ZnGeN₂ (P-4m2, #115) was studied in HSE06, where its calculated E_gap equals 2.5 eV. In experiments on ZnGeN2 (orthorhombic, Pna21), the band gap is 3.3 eV (direct). Within HSE06, AgZn₂AuO₄ (silver zinc gold oxide) (C2/m, #12) is found to have a heat of formation of -0.7 eV/atom. Within r²SCAN, the (110) facet of HgGa₂O₄ (mercury gallium oxide) (Pnma, #62) is found to have a surface energy of 1.0 J/m². Within BSE on r2SCAN, Zn(NO₂)F₃ (P6₃/m, #176) is found to have a X-ray linear dichroism (XLD) at the nitrogen K edge of 23.24 Mb and a BSE core-exciton binding energy of the first N K-edge peak of 8.9 eV. Mg2Ni3O8 (C2/m) was studied in strained cells' levels (r2SCAN, without spin-orbit coupling), where its deformation potential E_def of the valence band equals 0.8 eV. CuVO3 (R3c) was studied in Meep, on r2SCAN+U with the gap of HSE06, where its polarization extinction ratio (PER) of the wire grid at 248 nm equals 33.9 dB and its wire grid polarizer transmission (248 nm) equals 43 %. Cd2GaAsS2 (Cmc21) (bands: hse06, direction: fastest, kelvin: 300, field: 100, length: 50, height: 1.34) was studied in ensemble Monte Carlo (on r2SCAN's valleys corrected by HSE06, with an input set by hand) (remark: with an input chosen by hand), where its electron vd,max equals 2.09 10⁷ cm/s, its field strength at which the electron drift velocity rises to 90% of its maximum equals 20 kV/cm, its electric field at peak electron drift velocity equals 28 kV/cm, its relative decrease in electron velocity between the peak-velocity field and twice that field equals 31 %, its drift velocity of electrons in an electric field of 100 kV/cm equals 0.97 10⁷ cm/s and its average electron energy at 100 kV/cm equals 1.232 eV. ScTi2VB8 (Fmmm) was studied in PBEsol, where its intrinsic resistivity at 300 K equals 9 uOhm cm. WRu2 (Cmcm) was studied in r²SCAN, where its magnetic moment equals 0.0 Bohr magnetons per atom. half-Heusler LuPdSb (F-43m) (temperature: 300, bands: hse06, carriers: holes, doping: 19) was studied in strained cells' levels (r2SCAN, without spin-orbit coupling), where its deformation potential E_def of the valence band equals 1.9 eV. Within Boltzmann equation in r2SCAN+rVV10, Mg₂SnS₄ (magnesium tin sulfide) (Cmmm, #65) (temperature: 300) is found to have a directionally averaged lattice thermal conductivity κL at room temperature from the r2SCAN phonon BTE of 5.20 W m⁻¹ K⁻¹, a minimum over directions of the lattice thermal conductivity (LTC) at room temperature using r²SCAN with a dispersion correction of 3.83 W m⁻¹ K⁻¹, a lattice thermal conductivity anisotropy κ_max/κ_min at room temperature (dispersion-corrected r2SCAN) of 2.1, a mean relative phonon linewidth at room temperature (dispersion-corrected r2SCAN) of 1.9 % and a coherence fraction κC/(κP + κC) at room temperature from r2SCAN BTE calculations of 5.29 %. Y₃Te₄ (yttrium telluride) (Pm-3m, #221) was studied in r2SCAN+rVV10, where its mean atomic volume equals 32 Å3/atom. Zr₂Se₃ (zirconium selenide) (R-3, #148) was studied in r²SCAN, where its logarithmic moment ω_log of the Eliashberg spectral function at the r2SCAN level equals 11.8 meV, its r2SCAN London penetration depth λL in the clean limit equals 91 nm, its ξ0 (clean limit, r2SCAN) equals 309 nm, its superconducting gap variation over the Fermi surface (r2SCAN) equals 38 % and its λ⟨ω²⟩ (r2SCAN) equals 114 meV². Within r2SCAN+rVV10, MgZnTe₂ (magnesium zinc telluride) (P3m1, #156) is found to have a magnetic moment of 0.0 Bohr magnetons per atom. Within r²SCAN, MgNiO2 (R-3m) is found to have a percentage of the positive CTE contribution offset by negative-Grüneisen modes at room temperature (r2SCAN) of 0.00 % and a direction-averaged CLTE at room temperature (full QHA with r2SCAN) of 10.4 ×10⁻⁶ K⁻¹. Within r2SCAN+U, AlTiBO5 (P-1) is found to have a bulk modulus of 174 GPa. Within r2SCAN+rVV10, PdAu2Si2Se6 (Pbam) is found to have a shear modulus G of 9 GPa and an elastic modulus of 24 GPa. Zr₃BeSiB₄ (P-6, #174) was studied in r²SCAN, where its bulk modulus equals 199 GPa. Within r²SCAN, Li₆GeSbSeS (I4mm, #107) is found to have a ratio of the second-largest to the largest principal plasma energy of 1, a planar-surface αs of 46 %, a T_vis (daylight, 10 nm thick film) of 75 %, a plasmonic FOM (−Re ε/Im ε) at 633 nm of 0.86, a reflectivity at 633 nm of 55 % and a ΔR between polarizations at 633 nm of 52 points. Within r²SCAN, Be₂ScTaO₆ (beryllium scandium tantalum oxide) (R-3, #148) is found to have a heat of formation of -3.2 eV/atom. Within r2SCAN+U, RbCrVO3F3 (P3) is found to have a volumetric mass density of 3.49 g/cm^3 and an energy above the convex hull of competing phases of 44 meV/atom. Within HSEsol, BiInO₃ (bismuth indium oxide) (Pnma, #62) is found to have a mean atomic volume of 13 Å3/atom. Experiment gives it a volume of 13.99 Å³/atom (diffraction). Within r²SCAN, YMgO (yttrium magnesium oxide) (Cmce, #64) is found to have a magnetic moment of 0.0 Bohr magnetons per atom. The (001) facet of Al₂SnTe (aluminum tin telluride) (I-42d, #122) was studied in r²SCAN, where its surface energy equals 0.7 J/m².